Compound	Symmetry	Case	Theory	Remark	Result	lab value
CdGa4O8Zn	F-43m	-	MACE-MPA-0 (machine-learned potential)	-	V/N 11 A^3/atom	-
CuGaH6K2	Fm-3m	at 3 GPa	HSE	-	calculated energy band gap 0.0 eV	-
PtS4Sn	P2/m	-	DFT-LDA	doubtful: it includes the strain energy of another functional's geometry	E_form -0.6 eV/atom	-
Ag3Cu3In2	Pm	-	GGA-PBE	-	E_form 0.0 eV/atom	-
rock-salt MgO	-	-	PET-MAD-S 1.6 (machine-learned potential)	-	bulk modulus B 163 GPa	bulk modulus 164 GPa
SnGe3	P-4m2	-1% biaxial strain in the (110) plane	GFN1-xTB (tight binding)	-	V/N 26 A^3/atom	-
CoCu	C2/m	+1.6% uniaxial strain along [100], other dimensions held	MEAM (force field)	-	energy relative to the unstrained structure 2.347 meV atom⁻¹; axial stress under uniaxial loading (tensile positive) 3.385 GPa	-
In3N4Y	Cmmm	-	GGA-PBE	-	lowest optical-branch frequency at the BZ center (negative for an imaginary mode) 103.3 cm⁻¹	-
TaWO4	Cmmm	-	PW91	-	density of states N(E) averaged over approximately EF ± 0.2 eV 0.505 states/eV per atom	-
AlBN2	C2/m	at 3 GPa	HSE06@PBE	-	calculated energy band gap 4.1 eV	-
Zn2NBr	-	sheet, -1% biaxial strain in its plane	PET-OMat-S (machine-learned potential)	without LO-TO splitting	highest-frequency Γ mode without LO–TO splitting 580 cm⁻¹	-
GaS	R-3m	-	HSE06@PBE	-	calculated energy band gap 2.3 eV	GaS (3-layer polytype, R-3m): band gap 2.55 eV (film, room-temperature photoluminescence)
PtTi	P4/mmm	-	GGA-PBE	-	density of states N(E) averaged over approximately EF ± 0.4 eV 1.161 states/eV per atom	-
calcite-type CO3Sr	R-3c	-3% uniaxial strain along [1-100]	r²SCAN	-	⟨ε⊥⟩ 1.273 %	-
BrCaH	P63/mmc	-	GGA-PBE	-	static relative permittivity 13	-
CMoSiW	P3m1	-	MACE-MPA-0 (machine-learned potential)	-	second-order elastic constant C44 88.15 GPa; Voigt-Reuss-Hill Poisson ratio ν_VRH 0.335; isotropic aggregate VP 5.707 km s⁻¹; polycrystalline transverse sound velocity 2.841 km s⁻¹; elastic Debye temperature θD 409.3 K	-
TiTaCo6	P4/mmm	-	PET-OMat-S (machine-learned potential)	-	G_VRH 106.0 GPa; Young's modulus E in the Hill approximation 272.1 GPa; second-order elastic constant C11 287.3 GPa; second-order elastic constant C12 171.7 GPa; second-order elastic constant C13 170.2 GPa; second-order elastic constant C33 286.3 GPa	-
Pt3Zn5	Pmm2	+1.5% biaxial strain in the (001) plane	GGA-PBE	-	V/N 15 A^3/atom	-
Au	I4/mmm	-	GGA-PBE	-	V/N 18 A^3/atom	Au (Fm-3m): volume 16.96 Å³/atom (diffraction)
CsAlS2	Fd-3m	-	GGA-PBEsol	-	V/N 32 A^3/atom	-
r-BN	R3m	-	GFN1-xTB (tight binding)	-	bulk modulus B 126 GPa	bulk modulus 33.4 GPa (rhombohedral, energy-dispersive XRD)
In2SSe	P-6m2	P-6m2 order with 0% unlike pairs	r²SCAN+rVV10	doubtful: it includes the strain energy of another functional's geometry	energy difference ΔE with respect to the P-6m2 arrangement having 33% dissimilar-atom pairs -0.441 meV atom⁻¹	-
MoW	Cmmm	+2% biaxial strain in the (001) plane	DFT-LDA	-	energy relative to the unstrained structure 17.62 meV atom⁻¹; average in-plane stress (tensile positive) 9.282 GPa	-
NTa	P63mc	-	GGA-PBEsol	-	density of states N(E) averaged over approximately EF ± 0.2 eV 0.215 states/eV per atom; relative energy vs. the P-62m polymorph 463.6 meV atom⁻¹	-